When KBaZrNbO6 (space group F-43m) is calculated with MACE-MPA-0 (machine-learned potential), the lowest optical phonon at the zone centre (negative if imaginary) is 60.86 cm⁻¹.
When tetragonal Y2PtZn (space group P4/mmm, no. 123) is calculated with DFT (r2SCAN), the volume is 21.9 Å³ per atom.
When monoclinic VTaNbC3 (space group C2/m, no. 12) (C2/m order with 56% unlike pairs) is calculated with DFT-PBEsol, the formation energy is -0.58 eV per atom.
We ran DFT-PBEsol on Sr3Au2 (space group R-3) and found that its volume is 31.8 Å³ per atom. Measurements on it find a volume of 32.59 Å³/atom (diffraction).
When rhombohedral magnesium germanium nitride (MgGeN2) (space group R3m, no. 160) (+0.8% biaxial strain in the (0001) plane) is calculated with MACE-MPA-0+D3(BJ) (machine-learned potential), the energy relative to the unstrained cell is 1.480 meV/atom and the mean in-plane stress, positive in tension is 2.405 GPa.
When γ''-iron mononitride is calculated with DFT-PBEsol, the lattice constant a is 4.187 Å, the density is 6.320 g/cm³, the mean distance to the nearest neighbour is 1.813 Å, the shortest distance from Fe to its first shell of neighbours is 1.813 Å and the longest distance from Fe to its first shell of neighbours is 1.813 Å. As measured, it has a = 4.33 Å (γ″, zincblende).
We ran DFT-PBEsol on monoclinic RbCsAu6S4 (space group Cm, no. 8) and found that its electron effective mass is 0.37 electron masses.
We ran DFT (r2SCAN) on hexagonal tungsten silicide (space group P6222, no. 180) (+2% biaxial strain in the (11-20) plane, other dimensions held) and found that its energy relative to the unstrained cell is 18.84 meV/atom and its mean in-plane stress, positive in tension is 10.80 GPa.
We ran revPBE+D3 on monoclinic Al4GeO8 (space group C2/m, no. 12) and found that its volume is 10.1 Å³ per atom.
We ran TPSS on tetragonal WMoRuO9 (space group P4mm, no. 99) (+2% biaxial strain in the (110) plane) and found that its energy relative to the unstrained cell is 8.683 meV/atom and its mean in-plane stress, positive in tension is 4.946 GPa.
We ran PBE0@PBE on ZnTa2O6 (space group C2/m) (at 15 GPa) and found that its theoretical band gap is 6.33 eV. Measurements on ZnTa2O6 (Pbcn) at ambient pressure find a band gap of 4.36 eV.
We ran MACE-MPA-0 (machine-learned potential) on trigonal Lu2YSc3O9 (space group P3m1, no. 156) (remark: without LO-TO splitting) and found that its highest zone-center phonon is 584 cm⁻¹.
We ran DFT-PBE on CaCu5-type NdPt5 (+2% uniaxial strain along [0001], other dimensions held) and found that its mean distance to the nearest neighbour is 2.791 Å, its shortest distance from Nd to its first shell of neighbours is 3.126 Å and its longest distance from Nd to its first shell of neighbours is 3.527 Å.
When monoclinic NaOH (space group P21/m) (-1% biaxial strain in the (001) plane) is calculated with DFT (r2SCAN) (remark: without LO-TO splitting), the highest zone-center phonon is 3807 cm⁻¹.
We ran PBEsol+D4 on tetragonal KNa2AuO2 (space group I4mm, no. 107) and found that its elastic constant C11 is 76.42 GPa, its elastic constant C12 is 16.89 GPa, its elastic constant C13 is 36.86 GPa, its elastic constant C33 is 52.18 GPa and its elastic constant C44 is -1.46 GPa.
When Ag (space group R-3m) (at 2 GPa) is calculated with DFT (r2SCAN), the volume is 17.0 Å³ per atom. Measurements on Ag (Fm-3m) at ambient pressure find a volume of 17.05 Å³/atom (293 K, diffraction).
When hexagonal Nb2MoN3 (space group P-6m2, no. 187) (at 4 GPa) is calculated with DFT (LDA), the volume is 10.1 Å³ per atom.
We ran DFT-PBEsol on BPO4 (space group P1) (-1% biaxial strain in the (001) plane) and found that its lattice constant a is 4.415 Å, its lattice constant b is 4.479 Å, its lattice constant c is 10.23 Å, its density is 2.961 g/cm³, its mean distance to the nearest neighbour is 1.461 Å and its shortest distance from O to its first shell of neighbours is 1.339 Å. In the lab, unstrained BPO4 (I-4) shows a density of 2.81 g/cm³.
We ran PBE+D3(BJ) on trigonal WReS4 (space group P-3m1, no. 164) (at 6 GPa) and found that its density of states within about 0.4 eV of the Fermi level is 0.410 states/eV per atom.
We ran PET-MAD-S 1.6 (machine-learned potential) on SnCSi (space group Cm) and found that its lowest optical phonon at the zone centre (negative if imaginary) is 74.93 cm⁻¹.
When rhombohedral WHfCAl (space group R3m, no. 160) is calculated with DFT (r2SCAN), the density of states within about 0.2 eV of the Fermi level is 0.447 states/eV per atom and the mean Fermi velocity is 4.078 10⁵ m/s.
We ran DFT (r2SCAN) on orthorhombic RuPtCu2Al8 (space group C222, no. 21) (-2.25% biaxial strain in the (001) plane) and found that its density of states within about 0.4 eV of the Fermi level is 0.378 states/eV per atom, its energy relative to the unstrained cell is 10.68 meV/atom and its mean in-plane stress, positive in tension is -5.381 GPa.
We ran PET-OMAD-S (machine-learned potential) on trigonal ordered In0.5Ga0.5Sb (space group P3m1, no. 156) and found that its formation energy is -0.08 eV per atom.
We ran DFT-PBE on cubic elemental antimony (Sb) (space group Pm-3m, no. 221) (remark: doubtful) and found that its density of states within about 0.2 eV of the Fermi level is 0.499 states/eV per atom.
When D022 VPt3 (space group I4/mmm, no. 139) is calculated with DFT (LDA), the density of states within about 0.2 eV of the Fermi level is 1.030 states/eV per atom, the mean Fermi velocity is 2.842 10⁵ m/s and the largest spin moment on one atom is 0.001 μB. As measured, VPt3 (phase not stated) has an ordered moment of 1 μB (for V, 1.7 K, atomically ordered).
We ran r2SCAN+rVV10 on graphite (carbon) (space group P63/mmc, no. 194) and found that its energy relative to the R-3m (form 1) structure is 2.49 meV/atom.
When trigonal MgHg2S3 (space group P3m1, no. 156) is calculated with DFT (LDA), the lowest optical phonon at the zone centre (negative if imaginary) is 23.09 cm⁻¹.
When hexagonal HfMo2N3 (space group P-6m2, no. 187) is calculated with SevenNet-l3i5 (machine-learned potential), the bulk modulus is 296 GPa.
When cubic NbMnCoAl (space group F-43m, no. 216) is calculated with DFT-PBEsol, the bulk modulus is 220 GPa.
When orthorhombic PbGeC14 (space group Imm2, no. 44) is calculated with PET-MAD-S 1.6 (machine-learned potential) (remark: without LO-TO splitting), the highest zone-center phonon is 1207 cm⁻¹.
We ran DFT-PBEsol on orthorhombic TaZrSi2 (space group Pmc21, no. 26) and found that its density of states within about 0.2 eV of the Fermi level is 0.426 states/eV per atom.
When MgZnO2 (space group Pmmn) (-1% biaxial strain in the (010) plane) is calculated with HSE06@PBE, the theoretical smallest direct gap is 4.848 eV. As measured, MgZnO2 (alloy, P63mc) has a band gap of 4.5 eV (film).